{"compound": "KCaCuH4", "space_group": "P21/m", "method": "DFT-r2SCAN", "abs(C_Q) for Ca [MHz]": 1.22, "highest Ca NQR frequency [MHz]": 0.262, "principal EFG component V_zz at the Cu site [×10²¹ V/m²]": -2.29, "asymmetry parameter of the electric field gradient at Cu": 0.68, "abs(C_Q) for Cu [MHz]": 12.2, "highest Cu NQR frequency [MHz]": 6.55}
{"compound": "AgPd2Ta", "space_group": "P4/mmm", "method": "DFT-r2SCAN", "interband imaginary permittivity ε″ at 3 eV": 14, "interband imaginary permittivity ε″ at 5 eV": 7.6}
{"compound": "La5Ni2Pd5", "space_group": "C2/m", "method": "DFT-r2SCAN", "volume-normalised absorption cross-section of a small spherical particle in water over 400–700 nm [μm²/μm³]": 17, "volume-normalised absorption cross-section of a small spherical particle in water over 700–1350 nm [μm²/μm³]": 5.9}
{"compound": "Hf3O", "space_group": "R32", "method": "DFT-r2SCAN", "formation energy from the elements [eV atom⁻¹]": -1.5}
{"compound": "In2RuLa", "space_group": "Cmcm", "method": "DFT-r2SCAN", "number of 5s electrons per indium atom in filled states": 1.0, "band center ε_5s − E_F of occupied In states [eV]": -6.01, "number of 5p electrons per indium atom in filled states": 2.0, "band center ε_5p − E_F of occupied In states [eV]": -2.68}
{"compound": "CrSr2N3", "space_group": "Cmcm", "experimental value": "CrSr2N3 (P-1): volume 15.60 Å³/atom (173 K, diffraction)", "method": "DFT-r2SCAN", "cell volume per atom [Å3/atom]": 16}
{"compound": "Zn6Ni6Mg", "space_group": "Immm", "method": "DFT-r2SCAN", "interband imaginary permittivity ε″ at 0.5 eV": 46, "interband imaginary permittivity ε″ at 0.75 eV": 44, "interband imaginary permittivity ε″ at 1 eV": 51, "interband imaginary permittivity ε″ at 1.25 eV": 41, "interband imaginary permittivity ε″ at 1.5 eV": 27, "interband imaginary permittivity ε″ at 2 eV": 13}
{"compound": "Tl5I4Cl", "space_group": "I4", "method": "r2SCAN shifted to the HSE06 gap+SOC", "computed onset energy in excess of the band gap E_g [eV]": 0.02, "lowest photon energy with direct absorption coefficient α_dir ≥ 10 μm⁻¹ [eV]": 2.98, "direct absorption coefficient at 589 nm [per μm]": 0.00, "ideal solar conversion efficiency of a 0.5 micron thick PV cell without phonon-assisted absorption [%]": 14.5}
{"compound": "InCuSb2Se5", "space_group": "Cmc2_1", "method": "r2SCAN+rVV10", "mean Bader charge on copper atoms [e]": 0.42, "mean Bader charge on indium atoms [e]": 1.15, "mean Bader charge on antimony atoms [e]": 0.99, "mean Bader charge on selenium atoms [e]": -0.71}
{"compound": "MgPd6Cu2", "space_group": "P42/mnm", "method": "DFT-r2SCAN", "interband imaginary permittivity ε″ at 3 eV": 9.8, "interband imaginary permittivity ε″ at 5 eV": 5.6}
{"compound": "VCrMgS4", "space_group": "Imma", "method": "DFT-r2SCAN", "ratio of bulk modulus to shear modulus": 3.38, "longitudinal elastic wave velocity (v_l) [km s⁻¹]": 6.14, "shear wave velocity [km s⁻¹]": 2.83, "mean acoustic wave velocity [km s⁻¹]": 3.19, "Θ_D [K]": 355, "κ_L,min [W/(m·K)]": 0.92}
{"compound": "C10H11NO4", "space_group": "P-1", "method": "DFT-HSE06", "computed minimum direct band gap [eV]": 3.78, "computed fundamental gap including spin–orbit effects [eV]": 3.78}
{"compound": "InSnBr2Cl", "space_group": "Imm2", "method": "r2SCAN+rVV10", "splitting of the top two valence bands [eV]": 1.53}
{"compound": "MgPd2Pt", "space_group": "P4/mmm", "method": "DFT-r2SCAN", "cell volume per atom [Å3/atom]": 15}
{"compound": "Ga5Ba2Ge3", "space_group": "P-4m2", "method": "DFT-r2SCAN", "plasma energy ħω_p [eV]": 4.80, "rms electron group velocity at E_F [×10⁵ m/s]": 8.98, "ρ_0 × λ [×10⁻¹⁶ Ω m²]": 20.5, "lowest plasma frequency ω_p [eV]": 0.99, "largest principal value of ω_p [eV]": 5.84, "best-axis ρλ [×10⁻¹⁶ Ω m²]": 14.0}
{"compound": "TaNb5Pt2", "space_group": "P-4m2", "method": "DFT-r2SCAN", "modulus of rigidity [GPa]": 92.1, "Young's modulus of elasticity [GPa]": 242, "transverse contraction ratio": 0.32, "ρ [g/cm^3]": 12.4, "bulk modulus B [GPa]": 220, "universal anisotropy factor A_U": 0.66}
{"compound": "Tl5Te3", "space_group": "I4/mcm", "experimental value": "volume 31.37 Å³/atom (diffraction)", "method": "r2SCAN+rVV10", "cell volume per atom [Å3/atom]": 32}
{"compound": "ZnRhMg", "space_group": "Amm2", "method": "DFT-r2SCAN", "volume-normalised absorption cross-section of a small spherical particle in water over 400–700 nm [μm²/μm³]": 20, "volume-normalised absorption cross-section of a small spherical particle in water over 700–1350 nm [μm²/μm³]": 4.8}
{"compound": "Al12Au7Ca2", "space_group": "P-3", "method": "DFT-r2SCAN", "(ρλ)_max (worst transport axis) [×10⁻¹⁶ Ω m²]": 19.9}
{"compound": "ZnAuPtMn", "space_group": "I-4m2", "method": "DFT-r2SCAN", "⟨V_Bader⟩(Mn) [Å^3]": 10.4, "⟨V_Bader⟩(Pt) [Å^3]": 20.2, "⟨V_Bader⟩(Au) [Å^3]": 19.4, "⟨V_Bader⟩(Zn) [Å^3]": 11.1}
{"compound": "Ca2PdZn16", "space_group": "R3m", "method": "DFT-r2SCAN", "interband imaginary permittivity ε″ at 3 eV": 12, "interband imaginary permittivity ε″ at 5 eV": 4.8}
{"compound": "CsBC3ClF9", "space_group": "P2_13", "method": "DFT-r2SCAN", "ratio of bulk modulus to shear modulus": 1.93, "longitudinal elastic wave velocity (v_l) [km s⁻¹]": 2.38, "shear wave velocity [km s⁻¹]": 1.31, "mean acoustic wave velocity [km s⁻¹]": 1.46, "Θ_D [K]": 176, "κ_L,min [W/(m·K)]": 0.45}
{"compound": "VNaRb2OF5", "space_group": "I4mm", "method": "r2SCAN+U", "average electron effective mass [m₀]": 18.00}
{"compound": "Ir2YGe2", "space_group": "I4/mmm", "method": "DFT-r2SCAN", "Fermi-level density of states g(E_F) in the presence of SOC [per eV per atom]": 0.34}
{"compound": "IrMoNbHf", "space_group": "F-43m", "method": "DFT-r2SCAN", "⟨V_Bader⟩(Hf) [Å^3]": 12.6, "⟨V_Bader⟩(Nb) [Å^3]": 13.8, "⟨V_Bader⟩(Mo) [Å^3]": 18.1, "⟨V_Bader⟩(Ir) [Å^3]": 23.0}
{"compound": "Ru2La2Ca3", "space_group": "C2/m", "method": "DFT-r2SCAN", "reflectance at 450 nm [%]": 47, "reflectance at 550 nm [%]": 50, "reflectance at 633 nm [%]": 54, "reflectance at 650 nm [%]": 55}
{"compound": "V3P6O20", "space_group": "C222_1", "method": "r2SCAN+U shifted to the HSE06 gap", "refractive index in the long-wavelength limit": 1.71, "ε_inf": 2.93, "n(589 nm)": 2.30, "optical anisotropy Δn in the long-wavelength limit": 0.103, "birefringence at 589 nm": 1.336, "lowest photon energy with direct absorption coefficient α_dir ≥ 1 μm⁻¹ [eV]": 1.99}
{"compound": "barium monotelluride", "space_group": "P6_3/mmc", "method": "r2SCAN+rVV10", "average electron effective mass [m₀]": 0.52}
{"compound": "PtGe3P2", "space_group": "P1", "method": "DFT-r2SCAN", "number of 3p electrons per phosphorus atom in filled states": 3.5, "occupied P 3p band center relative to the valence band maximum [eV]": -4.13}
{"compound": "Na2B2S7", "space_group": "C2/c", "method": "r2SCAN+SOC", "spin splitting of the valence band [meV]": 0.00, "VB spin-splitting coefficient α [eV Å]": 0.00, "conduction-band spin splitting [meV]": 0.00, "conduction-band spin-splitting coefficient α [eV Å]": 0.00}
{"compound": "MnPd5Sn", "space_group": "P4/mmm", "method": "DFT-r2SCAN", "orbital-resolved DOS at E_F for Mn 3d (eV⁻¹ per Mn atom)": 0.22, "orbital-resolved DOS at E_F for Pd 4d (eV⁻¹ per Pd atom)": 0.31, "orbital-resolved DOS at E_F for Sn 5s (eV⁻¹ per Sn atom)": 0.081, "orbital-resolved DOS at E_F for Sn 5p (eV⁻¹ per Sn atom)": 0.39}
{"compound": "Sn2Pd5", "space_group": "Ibam", "method": "DFT-r2SCAN", "(ρλ)_max (worst transport axis) [×10⁻¹⁶ Ω m²]": 17.8}